Sm5Ni3C (space group P21/m) was studied in DFT-r2SCAN, where its volume equals 22.3 Å³/atom.

Ca3N2 (space group P63/mmc) was studied in DFT-r2SCAN, where its volume equals 18.9 Å³/atom.

Within DFT-r2SCAN, PtGeO3 (space group R-3) is found to have a volume of 18.3 Å³/atom.

Within r²SCAN+U, NiGaF5 (space group P2_12_12) is found to have a volume of 11.0 Å³/atom.

Within DFT-r2SCAN, Zn4HfN4 (space group C2/m) is found to have a volume of 11.7 Å³/atom.

Within DFT-r2SCAN, Ni2In-type Co2Ge is found to have a volume of 11.5 Å³/atom.

NaAgFe2S4 (space group I-4) was studied in DFT-r2SCAN, where its volume equals 21.7 Å³/atom.

Within r²SCAN+rVV10, PtHf2S5 (space group P-1) is found to have a volume of 21.6 Å³/atom.

Within r²SCAN+U, BaNi2TiO6 (space group P1) is found to have a volume of 11.6 Å³/atom.

La3NiO4 (space group P-3m1) was studied in DFT-r2SCAN, where its volume equals 16.6 Å³/atom.

Zr2TiO6 (space group Fddd) was studied in DFT-r2SCAN, where its volume equals 13.3 Å³/atom.

Within r²SCAN+U, LiCoMn3O8 (space group P2_13) is found to have a volume of 10.0 Å³/atom.

Y2Fe2GaGe2Si (space group Amm2) was studied in DFT-r2SCAN, where its volume equals 17.7 Å³/atom.

ZrMoGa3 (space group Cmmm) was studied in DFT-r2SCAN, where its volume equals 17.0 Å³/atom.

Within DFT-r2SCAN, AlRuO3 (space group C2/c) is found to have a volume of 9.7 Å³/atom.

Within DFT-r2SCAN, Fe4Co8Al3P (space group R-3m) is found to have a volume of 11.2 Å³/atom.

Within DFT-r2SCAN, HfAl4GeSb (space group Pmm2) is found to have a volume of 21.2 Å³/atom.

CsFe3Ti3F22 (space group P1) was studied in r²SCAN+U, where its volume equals 20.4 Å³/atom.

Ca3TeSe2 (space group P2_1/m) was studied in DFT-r2SCAN, where its volume equals 28.2 Å³/atom.

Ca2CuZn2N3 (space group C2/m) (spin polarization neglected) was studied in DFT-r2SCAN, where its volume equals 15.9 Å³/atom.

MoN2 (space group R3m) was studied in DFT-r2SCAN, where its volume equals 12.5 Å³/atom.

Zr2SiN4 (space group P-6m2) was studied in DFT-r2SCAN, where its volume equals 11.3 Å³/atom.

Within r²SCAN+rVV10, La3GaP4 (space group Pmn2_1) is found to have a volume of 26.0 Å³/atom.

Zn3Fe2GeS8 (space group Pc) was studied in DFT-r2SCAN, where its volume equals 20.9 Å³/atom.

CrSnSeO4 (space group P2_1) was studied in r²SCAN+U+rVV10, where its volume equals 14.2 Å³/atom.

Within DFT-PBEsol, Fe7B3 (space group P6_3mc) is found to have a volume of 9.0 Å³/atom.

Within DFT-r2SCAN, Ba3V4Ag3 (space group C2/m) is found to have a volume of 27.2 Å³/atom.

Within DFT-r2SCAN, PdSi6 (space group P3m1) is found to have a volume of 19.2 Å³/atom.

Zr2WN4 (space group Pmmn) was studied in DFT-r2SCAN, where its volume equals 12.4 Å³/atom.

Within DFT-r2SCAN, cubic SrVO3 (space group Pm-3m) is found to have a volume of 11.3 Å³/atom. In experiments on it, the volume is 11.35 Å³/atom (diffraction).

Sc2SbTe3 (space group C2/m) was studied in r²SCAN+rVV10, where its volume equals 29.7 Å³/atom.

Within r²SCAN+rVV10, Pr2Cd3Sb4 (space group Cm) (spin polarization neglected) is found to have a volume of 30.7 Å³/atom.